Computed values

DFT-LDA run on monoclinic MoTe₂, sheet, 1-layer-thick film finished: work function = 4.72 eV; vs expt.: MoTe2 (1T' (monoclinic), P21/m): work function 4.5 eV (film, UPS)
GGA-PBEsol run on Y2Sc3N5, (100) film, about 10 Å thick ({211} on the underlying cubic axes), with In for the outermost Y finished: work function = 5.08 eV
GGA-PBE run on bcc Fe (Im-3m), (110) surface, 10.0 Å film finished: work function = 4.85 eV; vs expt.: work function 5.12 eV ((110) face)
DFT-LDA run on SnC (P3m1), (11-20) surface, 5.4 Å film finished: work function = 4.60 eV
r2SCAN meta-GGA run on rhombohedral graphite (C) (R-3m), sheet, 2 layers (remark: doubtful) finished: work function = 4.35 eV; vs expt.: C (graphene, P63/mmc): work function 4.34 eV (monolayer, film)
DFT-LDA run on Mn₂FeO₆ (Cmce), sheet, 1-layer-thick film (remark: not the ground state) finished: work function = 7.54 eV
vdW-DF-cx run on VO₂(R), (0 0 1)-oriented surface, film thickness 4.2 Å finished: work function = 4.62 eV; vs expt.: VO2 (P21/c): work function 4.81 eV
GGA-PBE run on V₂HfTa₂C₅ (Imm2), (0 1 0)-oriented surface, film thickness 4.4 Å finished: work function = 3.42 eV
LDA+SOC run on Mg₃Au (P6₃/mmc), (0001)-oriented surface, film thickness 12.9 Å finished: work function = 3.43 eV
PW91 run on Co₂HfSi₂ (I4/mmm), (1 0 0)-oriented surface, film thickness 7.4 Å finished: work function = 4.34 eV
GGA-PBEsol run on ZrSi₂ (Cmcm), (1 1 0)-oriented surface, film thickness 10.7 Å finished: work function = 3.17 eV; vs expt.: ZrSi2 (Cmcm): work function 3.95 eV
PBE+D3 run on In2GaN2As (Imm2), (010) surface, 7.5 Å film finished: work function = 4.14 eV
vdW-DF-cx run on Pd₅PtGe₃ (Amm2), (0 1 0)-oriented surface, film thickness 17.3 Å finished: work function = 4.63 eV
r2SCAN+rVV10 run on TiSnS₂Se₂ (Cm), sheet, 2-layer-thick film (remark: doubtful) finished: work function = 5.99 eV
GGA-PBE run on Bi, (11-20) film, about 14 Å thick, with As for the outermost Bi finished: work function = 4.52 eV
GGA-PBEsol run on AgSc, (110) film, about 7 Å thick, with Zn for the outermost Sc finished: work function = 4.21 eV